We ran PET-OMat-S (machine-learned potential) on the magnesium cadmium mercury sulfide Mg3Cd2HgS6 (P3m1) and found that its bulk elastic modulus is 53 GPa.
We ran PET-MAD-S 1.6 (machine-learned potential) on Hg2MgSSe2 (P3m1) and found that its bulk elastic modulus is 49 GPa.
We ran MACE-MPA-0+D3(BJ) (machine-learned potential) on O1 Si1 Sr3 (Imma) and found that its bulk elastic modulus is 56 GPa.
We ran PET-MAD-S 1.6 (machine-learned potential) on Y3CuPbS7 (P63) and found that its bulk elastic modulus is 62 GPa.
When the mercury zinc telluride HgZn3Te4 (Pmm2) is calculated with PET-OMAD-S (machine-learned potential), the bulk elastic modulus is 46 GPa.
We ran MACE-MPA-0 (machine-learned potential) on C1 N3 Ta2 Ti2 (P3m1) and found that its bulk elastic modulus is 297 GPa.
When Ta2VCo2Ru intermetallic (C2/m) is calculated with PBEsol, the bulk elastic modulus is 265 GPa.
When B2 La1 O1 Rh2 (I4/mmm) is calculated with PBEsol, the bulk elastic modulus is 207 GPa.
When Y2SiSe (P4/mmm) is calculated with PBEsol, the bulk elastic modulus is 79 GPa.
When Mg7In (Fm-3m) is calculated with SOGGA, the bulk elastic modulus is 40 GPa.
When CsPbSb (R3m) is calculated with LDA, the bulk elastic modulus is 24 GPa.
When half-Heusler TiCoAs is calculated with PBEsol, the bulk elastic modulus is 180 GPa.
When C1 F2 Sc2 (R-3m) is calculated with vdW-DF2, the bulk elastic modulus is 61 GPa.
We ran PBEsol on Al1 Cd1 N1 O1 (Pmc2_1) and found that its bulk elastic modulus is 148 GPa.
We ran PET-OMAD-S (machine-learned potential) on SrMgAg2Zn2 intermetallic (P-3m1) and found that its bulk elastic modulus is 52 GPa.
When Ti2RuCu intermetallic (Fm-3m) is calculated with BEEF-vdW, the bulk elastic modulus is 164 GPa.
When W3Cu2 intermetallic (I4/mmm) is calculated with PET-OMat-S (machine-learned potential), the bulk elastic modulus is 225 GPa.
We ran PET-MAD-S 1.6 (machine-learned potential) on MgScAu2 intermetallic (P4/mmm) and found that its bulk elastic modulus is 81 GPa.
When Ti2TaRe3 intermetallic (P3m1) is calculated with MACE-MPA-0 (machine-learned potential), the bulk elastic modulus is 267 GPa.
When CaZnGa6 (P4/mmm) is calculated with PBEsol, the bulk elastic modulus is 54 GPa.
We ran PET-MAD-S 1.6 (machine-learned potential) on Pb3CdS4 (R-3m) and found that its bulk elastic modulus is 61 GPa.
When Pt1 S3 Sn1 Te1 (P3m1) is calculated with rVV10, the bulk elastic modulus is 44 GPa.
When NaAlSe2 (R-3m) is calculated with PBEsol, the bulk elastic modulus is 52 GPa.
We ran GFN1-xTB (tight binding) on Al5P4As (I-4m2) and found that its bulk elastic modulus is 69 GPa.
When CsRb3AuI2Cl (Pm) is calculated with PBEsol, the bulk elastic modulus is 12 GPa.
When LaPd4Zn intermetallic (Cmmm) is calculated with HISS, the bulk elastic modulus is 122 GPa.
We ran MACE-MPA-0 (machine-learned potential) on H2 La2 S1 Se1 Te2 (Pm) and found that its bulk elastic modulus is 23 GPa.
We ran SevenNet-0 (machine-learned potential) on C2 Mg1 Si1 Zr4 (P-6m2) and found that its bulk elastic modulus is 102 GPa.
When LiNbO3-type MgTiO3 is calculated with PBEsol, the bulk elastic modulus is 173 GPa. Experimentally, MgTiO3 (R-3) has a bulk modulus of 161 GPa (single crystal, high-pressure single-crystal X-ray diffraction).
We ran SevenNet-l3i5 (machine-learned potential) on VGeW (I4mm) and found that its bulk elastic modulus is 172 GPa.
When InSi2 (R-3m) is calculated with PBEsol, the bulk elastic modulus is 58 GPa.
When C1 N1 V4 (C2/m) is calculated with PET-OMat-S (machine-learned potential), the bulk elastic modulus is 225 GPa.